breithauptite (nickel monoantimonide)
functional: PET-OMat-S (machine-learned potential)
average volume per atom: 17 Å³/atom
lab value: volume 17.22 Å³/atom (diffraction)

h-boron nitride, external pressure of 4.5 GPa
functional: r2SCAN+rVV10
relative volume change: -7.751 %